formula, symmetry, case, expt., theory, remark, result
hexagonal ErFe4B, "P6/mmm, hexagonal", (11-22) face, -, DFT-r2SCAN, -, surface energy σ 2.25 J/m²
tetragonal MnRhZn6, "P4/mmm, tetragonal", -, -, "r2SCAN, from the optical spectrum", -, free-carrier plasma frequency ωp 3.26 eV
CaZn3O4, Cm, -, -, DFT-r2SCAN, -, high-frequency dielectric constant ε∞ (r2SCAN) 4.01
monoclinic Ti2GeSi, "P21/m, monoclinic", -, -, DFT-r2SCAN, -, V/N 15.3 A^3/atom
monoclinic In6Se7, "P21/m, monoclinic", "temperature: 600, bands: hse06", -, "Boltzmann transport with scattering in proportion to the density of states (r2SCAN's bands fitted to HSE06's, with spin-orbit coupling)", -, "thermoelectric power of the undoped compound at 600 K, with relaxation time inversely proportional to the density of states -110 uV/K"
tetragonal MgZnS2, "P-4m2, tetragonal", -, -, HSEsol, -, static dielectric constant ε0 7.3
monoclinic AgCd2AlS4, "Cm, monoclinic", (010) face, -, DFT-r2SCAN, -, ionization energy 5.91 eV
tetragonal NaIrIn5, "P4/mmm, tetragonal", (100) face, -, DFT-r2SCAN, -, surface energy σ 0.70 J/m²
tetragonal MnFe8, "I4/mmm, tetragonal", -, -, DFT-r2SCAN, -, net magnetization 1.88 μB per atom
orthorhombic AgMg2InSe4, "Pmn21, orthorhombic", (110) face, -, r2SCAN+rVV10, -, surface energy σ 0.47 J/m²
monoclinic Ca2Pt2Ge, "C2/c, monoclinic", -, -, DFT-r2SCAN, -, ω_max(Γ) without LO-TO splitting 231 1/cm; lowest optical phonon frequency 64 1/cm; vibrational frequency of calcium moving in phase with its own copies 172.4 1/cm
cubic V6MnGa, "Pm-3, cubic", -, -, "r2SCAN, with independent particles", -, 248 nm k value of the film 3.22; film refractive index at 248 nm 1.64
tetragonal Nd2Rh2Pd4B, "P4/mmm, tetragonal", -, -, DFT-r2SCAN, 4f moments left out, net magnetization 0.00 μB per atom
monoclinic LiMgAg3, "P21/m, monoclinic", (010) face, -, DFT-r2SCAN, -, electron work function 4.02 eV
monoclinic Cu2MgGeTe3S, "Cm, monoclinic", -, -, DFT-r2SCAN, -, theoretical Kane energy at the minimum direct band gap 0.85 eV
Sr5Nb4O15, P-3m1, (0001) surface, -, DFT-r2SCAN, -, ionization energy 5.39 eV
monoclinic CsAsF4 (cesium tetrafluoroarsenate(III)), "P21, monoclinic", -, -, DFT-r2SCAN, without LO-TO splitting, highest Γ-point phonon frequency 650 1/cm
Mn2Al, I4/mmm, -, -, r2SCAN+rVV10, -, width of the hyperbolic energy window 0.00 eV; chroma C* 4; CIELAB L* 76; CIE a* -2; color coordinate b* 4; smallest principal plasma frequency ħω_p 2.83 eV
CuAl2-type iron digermanide, -, -, "ordered moment = 1.2 μB (tetragonal Al2Cu type, for Fe)", DFT-r2SCAN, -, maximum local magnetic moment 2.08 Bohr magnetons; Js 0.00 T; abs((N_↑ − N_↓)/(N_↑ + N_↓)) at EF 0.00 %; energy of the lowest non-ferromagnetic order relative to the ferromagnetic state -68 meV per magnetic atom
Sc5Sb4S, C2/m, -, -, DFT-r2SCAN, -, formation energy -1.28 eV atom⁻¹
hexagonal NaLiO2, "P63/mmc, hexagonal", -, -, r2SCANh, without LO-TO splitting, highest Γ-point phonon frequency 908 1/cm
monoclinic LaY3Sc4O12, "Pm, monoclinic", -, -, DFT-HSE06, -, formation energy -3.69 eV atom⁻¹
inverse spinel NFO, "Imma, orthorhombic", "temperature: 300, mass of: Ni, mass: 183.8", -, "Boltzmann equation in r2SCAN+U, with Ni's mass set to 183.8", without scattering by spins, "κ_lat,b(300 K) from r²SCAN+U BTE calculations with the mass of one atomic species changed 21.71 W/m·K; κL along c at 300 K (r2SCAN+U BTE, modified mass for one element) 20.23 W/m·K"
rhombohedral TiVC2, "R-3m, rhombohedral", -, -, DFT-r2SCAN, -, "line resistivity at 8 nm linewidth and 300 K (square cross-section, r2SCAN with any spin-orbit coupling correction) 38.9 micro-ohm cm; Drude momentum relaxation time of electrons at 300 K in r2SCAN, with any spin-orbit coupling correction included 7.5 fs; ρph(77 K) from Ziman's formula (r2SCAN, with any SOC correction) 1.88 micro-ohm cm; ħω_p (r2SCAN, incl. any SOC correction) 4.84 eV; temperature coefficient of the phonon-limited resistivity at 300 K (r2SCAN, with any spin-orbit correction) 0.464 % per K; ratio of the largest to the smallest principal resistivity 1.17"
cubic BaSrDySbO6, "F-43m, cubic", -, -, DFT-r2SCAN, -, formation energy -2.93 eV atom⁻¹
orthorhombic HfZr2N4, "Pnma, orthorhombic", -, -, DFT-r2SCAN, -, shear modulus of elasticity 101 GPa; Young's modulus 262 GPa
orthorhombic TiW2Si6, "C222, orthorhombic", (001) face, -, DFT-r2SCAN, -, electron work function 4.44 eV
orthorhombic BaZnF4 (barium zinc fluoride), "Cmc21, orthorhombic", -, -, the Bethe-Salpeter equation for an X-ray absorption spectrum (on r2SCAN's bands), at one of F's 4 sites, Bethe–Salpeter F 1s photoabsorption cross section at the lowest-energy peak 1.33 Mb
monoclinic HfTi5C4, "C2/m, monoclinic", -, -, DFT-r2SCAN, -, V/N 12.7 A^3/atom
triclinic Sr2Co(SeO3)3, "P-1, triclinic", temperature: 300, -, "Boltzmann equation in PET-OMat, on a structure that the potential relaxed and DFT didn't", without scattering by spins, MLIP-BTE κl ∥ b at 300 K 0.76 W/m·K; c-axis κ_lat at 300 K from Boltzmann transport with a machine-learned force field 1.02 W/m·K
triclinic LaC, "P-1, triclinic", -, -, DFT-r2SCAN, -, width of the hyperbolic energy window 0.00 eV; chroma C* 21; CIELAB L* 72; CIE a* -1; color coordinate b* 21.3; smallest principal plasma frequency ħω_p 2.39 eV
trigonal LiBa2Sn6, "P-3m1, trigonal", -, -, DFT-r2SCAN, -, "line resistivity at 8 nm linewidth and 300 K (square cross-section, r2SCAN) 53.7 micro-ohm cm"